Calculated properties

Experimentally, KNi2Se2 (I4/mmm) has a band gap of 0 eV (a metal, no gap).
Task: estimate the r2SCAN+DMFT at 600 K with a fixed double counting, paramagnetic result for ThCr2Si2-type KNi2Se2 (I4/mmm) (double counting: fixed, kelvin: 600).
Answer: paramagnet's gap by DMFT 0.0 eV

Task: estimate the DFT (r2SCAN) result for B3 AlAs.
Answer: electron-phonon coupling λ with 0.1 holes per atom in r2SCAN 0.40, logarithmic mean energy of the phonons that couple with 0.1 holes per atom in r2SCAN 18.0 meV, superconducting temperature by anisotropic theory with 0.1 holes per atom in r2SCAN 0.7 K and superconducting temperature with 0.1 holes per atom in r2SCAN 0.7 K